DFT results

Calculations on Cs₂TiCl₃Br₃ [R3m, No. 160] (at 4.5 GPa) with DFT (PBEsol) yield a lowest optical phonon at the zone centre (negative if imaginary) of 62.59 cm⁻¹ and a mean electronic relative permittivity of 4.821.
With DFT (PBE), we obtain for GeSiO₄ [I4₁md, No. 109] a lowest optical phonon at the zone centre (negative if imaginary) of 189.6 cm⁻¹, a mean electronic relative permittivity of 3.922, a long-wavelength refractive index (mean over directions) of 1.980 and a birefringence (extraordinary less ordinary index) of 0.070.
With vdW-DF-C09, we obtain for TaP [P-6m2] a lowest optical phonon at the zone centre (negative if imaginary) of 343.8 cm⁻¹.
With MACE-MPA-0 (machine-learned potential), we obtain for a sheet of Ge2PBr a lowest optical phonon at the zone centre (negative if imaginary) of -41.40 cm⁻¹.
With DFT (PBE), we obtain for L12 AuAg₃ [Pm-3m, No. 221] a lowest optical phonon at the zone centre (negative if imaginary) of 92.68 cm⁻¹.
With DFT (PBE), we obtain for SrMg₂As₂ [P-3m1, No. 164] (on the lattice of CaMg2As2) a lowest optical phonon at the zone centre (negative if imaginary) of 112.1 cm⁻¹, a mean electronic relative permittivity of 8.794 and a long-wavelength refractive index (mean over directions) of 2.966.
Calculations on TaNb₃N₄ [Pmm2, No. 25] (+3% biaxial strain in the (001) plane) with PET-OMat-S (machine-learned potential) yield a lowest optical phonon at the zone centre (negative if imaginary) of 154.9 cm⁻¹.
Calculations on diboron triselenide [R-3c, No. 167] with r²SCAN+rVV10 yield a lowest optical phonon at the zone centre (negative if imaginary) of 31.69 cm⁻¹.
With DFT (PBEsol), we obtain for Ga₄SnSiO₁₀ [Amm2, No. 38] a lowest optical phonon at the zone centre (negative if imaginary) of 86.35 cm⁻¹.
With SevenNet-0 (machine-learned potential), we obtain for Sc₂V [P-6m2, No. 187] a lowest optical phonon at the zone centre (negative if imaginary) of -103.1 cm⁻¹.
Calculations on magnesium orthogermanate [Fd-3m, No. 227] with DFT (PBEsol) yield a lowest optical phonon at the zone centre (negative if imaginary) of 204.2 cm⁻¹, a mean electronic relative permittivity of 3.381, a long-wavelength refractive index (mean over directions) of 1.839 and a birefringence (extraordinary less ordinary index) of 0.000. In the lab, Mg2GeO4 (Fd-3m) shows a refractive index of 1.769 (powder, at 589 nm, grain immersion in white light).
With r2SCAN meta-GGA, we obtain for KLaRu₂O₆ [Amm2, No. 38] a lowest optical phonon at the zone centre (negative if imaginary) of 107.3 cm⁻¹.
With PET-OMAD-S (machine-learned potential), we obtain for SrTiSi₂ [Pmc2₁, No. 26] a lowest optical phonon at the zone centre (negative if imaginary) of 114.8 cm⁻¹.
With GFN1-xTB (tight binding), we obtain for B2NP [P3m1] a lowest optical phonon at the zone centre (negative if imaginary) of 267.0 cm⁻¹.
Calculations on antiperovskite Sc₃BIn with DFT (PBEsol) yield a lowest optical phonon at the zone centre (negative if imaginary) of 116.2 cm⁻¹.
Calculations on a sheet of InGaTe2 with PET-MAD-S 1.6+D3(BJ) (machine-learned potential) yield a lowest optical phonon at the zone centre (negative if imaginary) of 36.69 cm⁻¹.
Calculations on Ca₂In₂O₅ [C2/c, No. 15] with r2SCAN meta-GGA yield a lowest optical phonon at the zone centre (negative if imaginary) of -173.4 cm⁻¹.
With DFT-LDA, we obtain for CuAl₃ [Pm-3m, No. 221] a lowest optical phonon at the zone centre (negative if imaginary) of 109.2 cm⁻¹.
With PET-MAD-S 1.6 (machine-learned potential), we obtain for GaAlN2 [P3m1] (+1.5% biaxial strain in the (0001) plane) a lowest optical phonon at the zone centre (negative if imaginary) of 194.0 cm⁻¹.
Calculations on CsO [Immm] (at 4 GPa) with PET-MAD-S 1.6 (machine-learned potential) yield a lowest optical phonon at the zone centre (negative if imaginary) of 84.91 cm⁻¹.
With SevenNet-l3i5 (machine-learned potential), we obtain for Ru3Co4Ni [Amm2] a lowest optical phonon at the zone centre (negative if imaginary) of 33.76 cm⁻¹.
With Stillinger-Weber (force field), we obtain for HgZnSe₂ [P3m1, No. 156] a lowest optical phonon at the zone centre (negative if imaginary) of 56.39 cm⁻¹.
With Stillinger-Weber (force field), we obtain for Hg₄SSeTe₂ [Pm, No. 6] a lowest optical phonon at the zone centre (negative if imaginary) of 38.13 cm⁻¹.
With DFT (PBEsol), we obtain for lithium aluminum disulfide [P3m1, No. 156] (-3% biaxial strain in the (0001) plane) a lowest optical phonon at the zone centre (negative if imaginary) of 64.43 cm⁻¹.
Calculations on Cr₃PO₇ [R3m, No. 160] with DFT (PBEsol) yield a lowest optical phonon at the zone centre (negative if imaginary) of -114.6 cm⁻¹.
With RPBE, we obtain for fluorite-type PtGa₂ a lowest optical phonon at the zone centre (negative if imaginary) of 146.1 cm⁻¹.
Calculations on Ca₂ZnO₂Cl₂ [I4/mmm, No. 139] (at 15 GPa) with PET-OMAD-S (machine-learned potential) yield a lowest optical phonon at the zone centre (negative if imaginary) of 129.9 cm⁻¹.
Calculations on orthorhombic barium lead oxide (+0.5% uniaxial strain along [100]) with r2SCAN meta-GGA yield a lowest optical phonon at the zone centre (negative if imaginary) of 58.45 cm⁻¹.
With DFT (PBEsol), we obtain for an atomically thin sheet of germanium(II) selenide (+0.75% biaxial strain in its plane) a lowest optical phonon at the zone centre (negative if imaginary) of 71.34 cm⁻¹.
With EAM (force field), we obtain for Fe₆CoNi [P4/mmm, No. 123] a lowest optical phonon at the zone centre (negative if imaginary) of 104.6 cm⁻¹.
With DFT (PBEsol), we obtain for MgZnO2 [R3m] (+2.4% biaxial strain in the (0001) plane, other dimensions held) a lowest optical phonon at the zone centre (negative if imaginary) of 125.4 cm⁻¹ and a mean electronic relative permittivity of 3.972.
With DFT (PBE), we obtain for In₆Sb₅Bi [P-4m2, No. 115] a lowest optical phonon at the zone centre (negative if imaginary) of 24.77 cm⁻¹.